{"compound": "GeSe", "space_group": "R-3m", "system": "at 600 K", "method": "r2SCAN+rVV10", "cubic forces at classical thermal displacements percent of harmonic": 27, "four phonon percent of heat carrying phonons scattering": 11, "tunnelling percent of conductivity": 4}
{"compound": "C5H12CuIN2S", "space_group": "P-1", "system": "free carriers (electrons)", "method": "r2SCAN with spin–orbit coupling", "Seebeck coefficient at 300 K (doping 1e+18 per cm³) [μV/K]": -643, "Seebeck coefficient at 300 K (doping 1e+19 per cm³) [μV/K]": -445, "Seebeck coefficient at 300 K (doping 1e+20 per cm³) [μV/K]": -252, "Seebeck coefficient at 300 K (doping 1e+21 per cm³) [μV/K]": -76}
{"compound": "PrV2O6(IO3)", "space_group": "Pbcm", "method": "r²SCAN", "rms displacement at 298 K (Pr, a) [Å]": 0.078, "rms displacement at 298 K (Pr, b) [Å]": 0.078, "rms displacement at 298 K (Pr, c) [Å]": 0.073, "rms displacement at 298 K (V, a) [Å]": 0.073, "rms displacement at 298 K (V, b) [Å]": 0.077, "rms displacement at 298 K (V, c) [Å]": 0.071}
{"compound": "Ba4Ru3O10", "space_group": "Cmce", "method": "r²SCAN", "isochoric specific heat at 298 K [J/(g K)]": 0.345}
{"compound": "Ba2FeSbO6", "space_group": "Fm-3m", "system": "at 600 K", "method": "r2SCAN+U", "frequency below which heat is carried in 100 nm grains (50%) [cm-1]": 90, "frequency below which heat is carried in 100 nm grains (90%) [cm-1]": 298}
{"compound": "NbOI3", "space_group": "C2", "method": "r²SCAN", "remark": "signs depend on the cell's orientation", "second-harmonic coefficient (d22) [pm/V]": 33.6, "second-harmonic coefficient (d23) [pm/V]": 16.8, "second-harmonic coefficient (d16) [pm/V]": 16.6, "second-harmonic coefficient (d14) [pm/V]": -0.32}
{"compound": "RbSn2(PO4)3", "space_group": "R-3", "system": "electrons", "method": "HSE06 with spin–orbit coupling", "Seebeck coefficient at 300 K (doping 1e+18 per cm³) [μV/K]": -407, "Seebeck coefficient at 300 K (doping 1e+19 per cm³) [μV/K]": -216, "Seebeck coefficient at 300 K (doping 1e+20 per cm³) [μV/K]": -70}
{"compound": "NaC6O2Br4", "space_group": "P21/c", "system": "at 300 K", "method": "r2SCAN+rVV10", "frequency below which heat is carried in 100 nm grains (50%) [cm-1]": 47, "frequency below which heat is carried in 100 nm grains (90%) [cm-1]": 130}
{"compound": "Ni15Ti4O24", "space_group": "P-3m1", "method": "r2SCAN+U", "rms displacement along one axis at 0 K (Ni) [Å]": 0.038, "rms displacement along one axis at 0 K (Ti) [Å]": 0.037, "rms displacement along one axis at 0 K (O) [Å]": 0.053}
{"compound": "monoclinic ferroelectric Sn2P2S6", "method": "r2SCAN+rVV10", "volume [Å³/atom]": 23.4, "expt.": "volume = 22.86 Å³/atom (diffraction)"}
{"compound": "Cu2Ga2Te3Se", "space_group": "C2", "method": "r2SCAN+rVV10", "vibrational free energy (50 K) [meV/atom]": 25, "vibrational free energy (100 K) [meV/atom]": 19, "vibrational free energy (200 K) [meV/atom]": -4, "vibrational free energy (298 K) [meV/atom]": -39, "vibrational free energy (600 K) [meV/atom]": -190, "vibrational free energy (1000 K) [meV/atom]": -450}
{"compound": "clinopyroxene CaZnGe2O6", "method": "r²SCAN", "mean on site force constant (Ca) [N/m]": 121, "mean on site force constant (Zn) [N/m]": 134, "mean on site force constant (Ge) [N/m]": 578, "mean on site force constant (O) [N/m]": 253}
{"compound": "Fe2O2(TeO3)", "space_group": "P21/c", "system": "at 300 K", "method": "r2SCAN+U", "cubic forces at classical thermal displacements percent of harmonic": 16, "four phonon percent of heat carrying phonons scattering": 4, "tunnelling percent of conductivity": 12}
{"compound": "Lu2Ti2O7", "space_group": "P21", "method": "r²SCAN", "elastic constant (C11) [GPa]": 344, "elastic constant (C12) [GPa]": 137, "elastic constant (C13) [GPa]": 122, "elastic constant (C22) [GPa]": 324, "elastic constant (C23) [GPa]": 109, "elastic constant (C33) [GPa]": 261}
{"compound": "Ag2CuSbS4", "space_group": "I-42m", "system": "at 300 K", "method": "r²SCAN", "median free path (heat carriers) [nm]": 6.5, "median speed (heat carriers) [km/s]": 1.6, "median lifetime (heat carriers) [ps]": 5.1}
{"compound": "CrSnSbO6", "space_group": "P42nm", "system": "at 300 K", "method": "r2SCAN+U", "cubic forces at classical thermal displacements percent of harmonic": 13, "four phonon percent of heat carrying phonons scattering": 3, "tunnelling percent of conductivity": 1}
{"compound": "ZrNb3O6", "space_group": "R-3", "method": "r²SCAN", "strongest infrared line [cm-1]": 640, "strongest infrared line's intensity [km/mol]": 5057, "total infrared intensity [km/mol]": 12382, "highest polar longitudinal frequency [cm-1]": 775}
{"compound": "C16H10CoN12", "space_group": "C2/m", "method": "r2SCAN+rVV10", "remark": "has imaginary modes; without LO-TO splitting", "top optical phonon [cm-1]": 3264}
{"compound": "Rb3PS4", "space_group": "Pnma", "system": "at 300 K", "method": "r2SCAN+rVV10", "frequency below which heat is carried in 100 nm grains (50%) [cm-1]": 33, "frequency below which heat is carried in 100 nm grains (90%) [cm-1]": 86}
{"compound": "PON", "space_group": "I212121", "method": "r²SCAN", "remark": "signs depend on the cell's orientation", "second-harmonic coefficient (d14) [pm/V]": -2.45}
{"compound": "B3N3H3Br3", "space_group": "Pnma", "method": "r2SCAN+rVV10", "highest phonon frequency [cm-1]": 3539, "highest longitudinal phonon frequency at gamma [cm-1]": 3539, "mean phonon frequency [cm-1]": 838, "Debye temperature of the mean phonon frequency [K]": 1607, "widest phonon gap [cm-1]": 2019, "zero point energy [meV/atom]": 155.8}
{"compound": "Ca2ZrS4", "space_group": "Pbam", "method": "r²SCAN", "mean on site force constant (Ca) [N/m]": 82, "mean on site force constant (Zr) [N/m]": 150, "mean on site force constant (S) [N/m]": 108}
{"compound": "ScNbO4", "space_group": "Pnc2", "system": "at 600 K", "method": "r²SCAN", "lattice thermal conductivity within one 100 nm grain (a) [W/(m K)]": 3.7, "lattice thermal conductivity within one 100 nm grain (b) [W/(m K)]": 3.5, "lattice thermal conductivity within one 100 nm grain (c) [W/(m K)]": 2.8}
{"compound": "Sr5(PO4)3F", "space_group": "P63/m", "system": "at 300 K", "method": "r²SCAN", "lattice thermal conductivity (a) [W/(m K)]": 1.3, "lattice thermal conductivity (b) [W/(m K)]": 1.3, "lattice thermal conductivity (c) [W/(m K)]": 1.4, "expt.": "thermal conductivity = 2 W/(m K) (single crystal), thermal conductivity = 2 W/(m K) (undoped)"}